Computed values

| Compound | Space group | Case | Method | Remark | Result | lab value |
|---|---|---|---|---|---|---|
| Pd7Mn | Fm-3m | in the MnFe7 lattice | DFT-r2SCAN | without LO-TO splitting | highest optical phonon frequency at Γ 341 cm^-1 | - |
| VFeBi | P63/mmc | - | PBEsol+SOC | doubtful | largest on-site spin moment 1.082 μB | - |
| Zn4HfY | P4/mmm | - | mBEEF | - | density of states within about 0.2 eV of the Fermi energy 0.547 states/eV per atom | - |
| Pt3ZrS8 | P-3m1 | - | BEEF-vdW | doubtful: it relaxed to a cell whose proportions differ from the given one's by over 8% | formation energy from the elements -0.61 eV/atom | - |
| Y2NBi | P4/nmm | biaxially strained by -2% in the (110) plane | PET-OMAD-S (machine-learned potential) | without LO-TO splitting | highest optical phonon frequency at Γ 516 cm^-1 | - |
| ZrIrAgAl | F-43m | - | mBEEF | - | V/N 16.5 Å³/atom | - |
| AlNb3C2N2 | P3m1 | - | DFT-PBEsol | - | density of states within about 0.2 eV of the Fermi energy 0.519 states/eV per atom | - |
| Ni3RuSi8 | Pm-3m | - | DFT-PBEsol | without LO-TO splitting | highest optical phonon frequency at Γ 443 cm^-1 | - |
| CaAsH | P21/m | - | DFT-r2SCAN | without LO-TO splitting | highest optical phonon frequency at Γ 1995 cm^-1 | - |
| MoGeO2 | R-3m | ε_[11-20] = -2%, uniaxial | DFT-PBEsol | without LO-TO splitting | highest optical phonon frequency at Γ 589 cm^-1 | - |
| YZrZn2 | P4/mmm | - | DFT-HSE06 | - | density of states within about 0.4 eV of the Fermi energy 0.539 states/eV per atom | - |
| LuCaNaF6 | P3 | - | DFT (LDA) | doubtful | hole eff. mass (directional harmonic avg.) 9.156 m₀ | - |
| Ga2V3HfN2 | P3m1 | - | SevenNet-0 (machine-learned potential) | - | formation energy from the elements -0.84 eV/atom | - |
| GaIr2YCa | Imm2 | - | DFT-r2SCAN | - | density of states within about 0.2 eV of the Fermi energy 0.519 states/eV per atom | - |
| GaVHf | P4/nmm | - | TM | - | density of states within about 0.4 eV of the Fermi energy 0.835 states/eV per atom | - |
| Ga2SbSe | P4/mmm | - | DFT-PBEsol | - | formation energy from the elements -0.20 eV/atom | - |
| AgFr2AsCl6 | Fm-3m | - | DFT-r2SCAN | - | softest optical mode frequency at q = 0 (negative if unstable) 41.42 cm^-1; ⟨ε∞⟩ 4.516; zero-frequency electronic refractive index (directional average) 2.125; double refraction (ne − no) 0.000 | - |
| NbTiSiC | P-6m2 | - | DFT-r2SCAN | - | D_calc 5.627 g cm⁻³; mean nearest-neighbour distance 2.283 Å; lattice constant a 3.105 Å; lattice parameter c 12.79 Å; mean distance between the silicon site and the 12 closest atoms 2.889 Å | - |
| Pd2YLa | Pm | - | MS-B86bl | - | density of states within about 0.4 eV of the Fermi energy 0.672 states/eV per atom | - |
| Ru2BaGeP | I4mm | - | DFT-HSE06 | - | density of states within about 0.2 eV of the Fermi energy 0.325 states/eV per atom; G_Hill 56.69 GPa; E_Hill 136.1 GPa; elastic tensor component C11 202.3 GPa; elastic tensor component C12 70.34 GPa; elastic tensor component C13 39.25 GPa | - |
| GaGe2Sb | I-42d | - | DFT-PBEsol | - | softest optical mode frequency at q = 0 (negative if unstable) 55.23 cm^-1 | - |
| VTa5CN5 | P3m1 | - | BEEF-vdW | - | V/N 10.7 Å³/atom | - |
| Cu2CdSiSe2Te2 | C2 | - | DFT-PBEsol | - | hole eff. mass (directional harmonic avg.) 0.131 m₀; G_Hill 24.14 GPa; E_Hill 64.13 GPa; largest normal-mode wavenumber at the simulation cell's Brillouin-zone center 378.1 cm^-1; Poisson's ratio (Voigt–Reuss–Hill average) 0.329; longitudinal wave speed cL in a polycrystal 4.046 km s⁻¹ | - |
| BeZnTe2 | Cm | - | DFT-PBEsol | - | S-wave velocity of the polycrystalline material 2.375 km s⁻¹; θD^el 269.5 K | - |
| ordered YSc0.5In0.5N2 | Cmmm | - | DFT-PBEsol | doubtful | ε(0) 95.0 | - |
| hexagonal-diamond Ge | - | ε_[1-100] = +1.5%, uniaxial | DFT-r2SCAN | - | V/N 23.0 Å³/atom | unstrained Ge (Fd-3m): volume 22.64 Å³/atom (298 K, diffraction) |
| CuLaP | I41md | - | DFT-r2SCAN | - | D_calc 6.447 g cm⁻³; mean nearest-neighbour distance 2.603 Å; lattice constant a 4.140 Å; lattice parameter c 14.03 Å; mean distance between the copper site and the 3 closest atoms 2.364 Å | - |
| chalcopyrite SnZnP2 | - | - | mBJ | - | calculated min. direct gap 1.653 eV | band gap 1.45 eV (chalcopyrite, 300 K, direct, undoped) |
| Zn4Hg2SeTe5 | P3m1 | - | DFT-HSE06 | - | calculated min. direct gap 0.666 eV | - |
| Zn2MgAs2 | P-3m1 | - | TM | doubtful: the cell isn't fully relaxed | calculated band-gap energy 0.22 eV | - |
| Pb2Sr6SO | Fm-3m | - | MACE-MPA-0+D3(BJ) (machine-learned potential) | - | G_Hill 23.48 GPa; E_Hill 57.36 GPa; largest normal-mode wavenumber at the simulation cell's Brillouin-zone center 266.2 cm^-1; Poisson's ratio (Voigt–Reuss–Hill average) 0.221; longitudinal wave speed cL in a polycrystal 3.484 km s⁻¹; S-wave velocity of the polycrystalline material 2.084 km s⁻¹ | - |
| orthorhombic MgSiN2 | - | - | DFT-PBEsol | - | V/N 10.7 Å³/atom | - |